Comparing methods with experiment: bulk modulus

beta-C3N4: calculated: DFT (r2SCAN) 429 GPa | measured: 417 GPa (single crystal, single-crystal XRD on decompression)
perovskite RbCoF3: calculated: DFT (PBEsol) 82.68 GPa; PET-OMat-S (machine-learned potential) 67.75 GPa; r²SCAN+U 81.2 GPa | measured: 80.13 GPa (perovskite (cubic), 295 K, adiabatic, ultrasonic pulse); 80 GPa (from the measured elastic constants of Rousseau et al. 1974); 80.1 GPa (adiabatic)
Yb (Fm-3m): calculated: DFT (r2SCAN) 21 GPa; PET-OMat-S (machine-learned potential) 44.98 GPa | measured: 13.3 GPa (298 K); 13.53 GPa; 13.2 GPa
TbB6 (Pm-3m): calculated: DFT (r2SCAN) 182 GPa | measured: 205 GPa (single crystal, 200 K, ultrasonic)
orthorhombic perovskite PbRuO3 (Pnma): calculated: DFT (r2SCAN) 192 GPa | measured: 189.8 GPa (orthorhombic perovskite Pbnm, powder, 300 K, synchrotron XRD in diamond anvil cell)
CeScO3 (Pnma): calculated: r²SCAN+U 169 GPa | measured: 177 GPa (orthorhombic perovskite, 300 K, synchrotron powder XRD)
pyrochlore Tb2Ti2O7: calculated: DFT (r2SCAN) 207 GPa; hybrid DFT (HSE06) 209 GPa | measured: 199 GPa (high-pressure X-ray diffraction); 206.3 GPa (single crystal, 300 K, resonant ultrasound spectroscopy)
YbO (Fm-3m): calculated: r²SCAN+rVV10 139 GPa; DFT (r2SCAN) 132 GPa | measured: 130 GPa (give or take 10, by x-ray diffraction under pressure)
Cr2SiO4 (Fddd): calculated: hybrid DFT (HSE06) 104 GPa; r²SCAN+U 117 GPa; r²SCAN+rVV10 128 GPa; r²SCAN+U+rVV10 127 GPa; DFT (r2SCAN) 118 GPa | measured: 94.7 GPa (thenardite structure, high-pressure structure refinement); 93.7 GPa (single crystal, high-pressure single-crystal X-ray diffraction to 9.22 GPa); 95 GPa
orthorhombic CaMnO3: calculated: r²SCAN+U 194 GPa; r²SCAN+U+rVV10 198 GPa; DFT (r2SCAN) 199 GPa | measured: 154.4 GPa (orthorhombic perovskite, powder, energy-dispersive XRD under pressure)
CoF2 (P42/mnm): calculated: hybrid DFT (HSE06) 108 GPa; DFT (PBEsol) 117.8 GPa; DFT (r2SCAN) 119 GPa; r²SCAN+U, Reuss's bound at 300 K 109 GPa; PBEsol, Reuss's bound at 300 K, on the crystal relaxed again in that 110 GPa; BEEF-vdW 92.8 GPa; SevenNet-l3i5 (machine-learned potential) 93.73 GPa; DFT (PBE) 103.5 GPa | measured: 102 GPa; 110.41 GPa (rutile, 298 K, adiabatic, Hill average from single-crystal elastic constants, ultrasonic pulse); 108.7 GPa; 104 GPa (at room temperature, by x-ray diffraction under pressure)
alpha-Si3N4 (P31c): calculated: MACE-MPA-0 (machine-learned potential) 222.8 GPa; r²SCAN+rVV10 241 GPa; PET-OMAD-S (machine-learned potential) 218.4 GPa; DFT (PBEsol) 227.2 GPa; PET-MAD-S 1.6 (machine-learned potential) 224.5 GPa; DFT (r2SCAN) 240 GPa | measured: 228.5 GPa (α); 248 GPa (α, polycrystal)